As measured, unstrained KMgF3 (Pm-3m) has a volume of 12.67 Å³/atom (diffraction).
Task: estimate the DFT-PBEsol result for cubic perovskite KMgF₃ (+1.6% equibiaxial strain in (001)).
Answer: average volume per atom 13.0 Å³/atom

Task: estimate the PET-OMAD-S (machine-learned potential) result for ordered Ga₀.₅Al₀.₅N (space group R3̄m, no. 166).
Answer: average volume per atom 8.9 Å³/atom

Q: What does r2SCAN+SOC give for PtCu₂Al (space group Fm3̄m, no. 225)?
A: The DOS within ~0.2 eV of E_F is 0.307 states/eV per atom and the average electron speed at the Fermi level is 10.33 10⁵ m/s.

Task: estimate the LDA (VWN) result for NaCl-type YSe.
Answer: DOS within ~0.2 eV of E_F 0.497 states/eV per atom, average electron speed at the Fermi level 8.460 10⁵ m/s, direction-averaged Drude plasma frequency 6.495 eV and direction-averaged ρλ 10.45 10⁻¹⁶ Ω m²

When AlP (F-43m) is measured, the thermal conductivity is 0.9 W/(cm K) (zincblende).
Q: What does DFT-PBEsol give for B3 AlP?
A: The lattice thermal conductivity (κ_xx + κ_yy + κ_zz)/3 at room temperature is 84.28 W/(m K) and the average lattice thermal conductivity of the isotopically pure crystal at room temperature is 84.28 W/(m K).

Q: What does PET-OMAD-S (machine-learned potential) give for rock-salt CaSe (space group Fm-3m) (at 6 GPa)?
A: The lattice thermal conductivity (κ_xx + κ_yy + κ_zz)/3 at room temperature is 26.86 W/(m K) and the average lattice thermal conductivity of the isotopically pure crystal at room temperature is 29.38 W/(m K).

Q: What does DFT (r2SCAN) give for NaN₃ (space group R3̄m, no. 166)?
A: The average volume per atom is 14.2 Å³/atom.

Task: estimate the SevenNet-l3i5 (machine-learned potential) result for rock-salt HfN (uniaxial [001] strain of +1%).
Answer: elastic strain energy 1.484 meV/atom and uniaxial tensile stress (negative in compression) 4.020 GPa

As measured, CsBr (Pm-3m) has a band gap of 7.3 eV (CsCl type, mostly low-temperature values).
Task: estimate the PBE0 result for CsCl-type CsBr (space group Pm3̄m, no. 221).
Answer: calculated band gap E_g 6.42 eV

Experimentally, SrSe (Fm-3m) has a band gap of 3.81 eV (NaCl type, single crystal, 2 K, indirect, X conduction band to Gamma valence band).
Q: What does PBE0@PBE give for rock-salt SrSe (space group Fm3̄m, no. 225)?
A: The calculated band gap E_g is 3.77 eV.

Task: estimate the DFT-PBEsol result for Ti₂ZrC₃ (space group I4/mmm, no. 139).
Answer: DOS within ~0.2 eV of E_F 0.137 states/eV per atom, polycrystalline shear modulus in the Voigt-Reuss-Hill approximation 175.6 GPa, Hill-averaged Young's modulus 425.9 GPa, elastic tensor component C11 476.9 GPa, elastic tensor component C12 147.2 GPa and elastic tensor component C13 111.8 GPa

Task: estimate the DFT-PBEsol result for BeCdSSe (space group P3m1, no. 156) (-1.2% equibiaxial strain in (0001)) (remark: doubtful).
Answer: κ_L,c(300 K) 3.812 W/(m K)

Experiment gives CsHgF3 (Pm-3m) a volume of 19.09 Å³/atom (diffraction).
Q: What does DFT (r2SCAN) give for cubic perovskite CsHgF3 (space group Pm-3m)?
A: The average volume per atom is 19.4 Å³/atom.

Q: What does DFT-PBEsol give for ZnCu2Ge (space group Fm-3m)?
A: The formation enthalpy is 0.07 eV atom⁻¹.

Q: What does DFT-PBEsol give for NaZn₃ (space group Pm3̄m, no. 221)?
A: The lowest optical phonon frequency at Γ (imaginary shown as negative) is 73.27 cm^-1.

In experiments on unstrained ZnO (zinc blende, F-43m), the band gap is 3.27 eV.
Q: What does WC give for zinc-blende ZnO (+2% (001) biaxial strain, out-of-plane dimension fixed)?
A: The calculated min. direct gap is 0.507 eV.